{"formula": "L10 FeNi", "sg": "P4/mmm", "case": "(110) surface, 7.0 Å film", "xc": "PET-OMat-S (machine-learned potential)", "surface energy [J/m2]": 2.49}
{"formula": "Al2GaNP2", "sg": "#156", "case": "(11-20) surface plane, 5.5 Å film", "xc": "HSE03", "ionization potential [eV]": 5.82}
{"formula": "rock-salt InAs", "sg": "Fm-3m", "case": "(001) surface, 8.5 Å film", "xc": "PW91", "density of states within about 0.2 eV of the Fermi level [states/eV per atom]": 0.678}
{"formula": "Zn2SSe", "sg": "R3m", "xc": "DFT-PBE", "theoretical band gap [eV]": 1.36}
{"formula": "MgCdZn2O4", "sg": "Pmm2", "case": "under -3% of biaxial strain in the (100) plane ({100} on the underlying tetragonal axes)", "xc": "AM05", "theoretical widest gap near the Fermi level [eV]": 0.879, "theoretical gap between filled and empty levels [eV]": 0.879}
{"formula": "NbSnS4", "sg": "#156", "case": "vanadium replacing Nb, 1 in 4", "xc": "DFT-PBE", "remark": "doubtful: it includes the strain energy of another functional's geometry", "substitution energy [eV]": 0.51}
{"formula": "Ruddlesden–Popper Sr3V2O7", "case": "N replacing O (site 3 of 3), 14.3% N", "xc": "DFT-PBEsol", "remark": "doubtful: the average over energy may be far from the value at the Fermi level itself, and can even change the other way", "density of states within about 0.4 eV of the Fermi level [states/eV per atom]": 0.216}
{"formula": "NiIBr", "sg": "#160", "case": "two-dimensional crystal, 4 layers", "xc": "DFT (LDA)", "remark": "doubtful", "work function [eV]": 5.13}
{"formula": "ordered Zr0.5Ti0.5N", "sg": "#59", "case": "(010) surface plane, 8.9 Å film", "xc": "DFT-PBEsol", "density of states within about 0.2 eV of the Fermi level [states/eV per atom]": 0.429}
{"formula": "Cd2TeS", "sg": "P-4m2", "xc": "DFT-PBEsol", "bulk modulus [GPa]": 50}
{"formula": "WMo2S3Se3", "sg": "#8", "case": "two-dimensional crystal, 1 layer", "xc": "PBE+D3(BJ)", "remark": "doubtful", "ionization potential [eV]": 5.17}
{"formula": "ordered Ta0.5Nb0.5C", "sg": "#123", "case": "(110) surface plane, 4.4 Å film", "xc": "RPBE", "density of states within about 0.2 eV of the Fermi level [states/eV per atom]": 0.318}
{"formula": "dhcp Co", "xc": "DFT-PBEsol", "volume [Å³/atom]": 10.4, "observed": "Co (Fm-3m): volume 11.17 Å³/atom (diffraction)"}
{"formula": "InAl2P2As", "sg": "#44", "xc": "DFT-r2SCAN", "lattice constant a [Å]": 4.022, "lattice constant b [Å]": 4.005, "lattice constant c [Å]": 17.07, "density [g/cm³]": 3.691, "mean distance to the nearest neighbour [Å]": 2.427, "mean distance from In to its 4 nearest neighbours [Å]": 2.567}
{"formula": "LiNbO3-type MgSiO3", "xc": "DFT-PBEsol", "static dielectric constant": 12.9, "observed": "MgSiO3 (enstatite, Pbca): static permittivity 8 (typical rounded value, at MHz to GHz)"}
{"formula": "PdPt3Ge2Si2", "sg": "#6", "xc": "DFT-PBEsol", "volume [Å³/atom]": 15.5}